1. α-AgAlO2: r2SCAN cell parameter a 2.879 Å, c 18.38 Å; vs lab value: a = 2.89, c = 18.27 Å (3-layer polytype, powder)
2. L21 NbCo2Al, Mg_{Co} center, 1 in 16: r2SCAN cell parameter a 5.963 Å, average of the 8 shortest interatomic distances from the doping site 2.655 Å, volume change per atom 1.665 %
3. monoclinic ZnWO4, Mo_{Zn} center, 1 in 4: r2SCAN cell parameter a 4.682 Å, cell length b 5.708 Å, c 4.985 Å, average of the 6 shortest interatomic distances from the doping site 2.088 Å, volume change per atom 1.327 %
4. InGa3Te3Se [Cm]: rev-vdW-DF2 cell parameter a 7.079 Å, cell length b 4.097 Å, c 16.90 Å, volumetric mass density 5.323 g cm⁻³, mean NN distance 2.615 Å, mean separation ⟨d⟩ between indium and its 4 closest neighbors 2.670 Å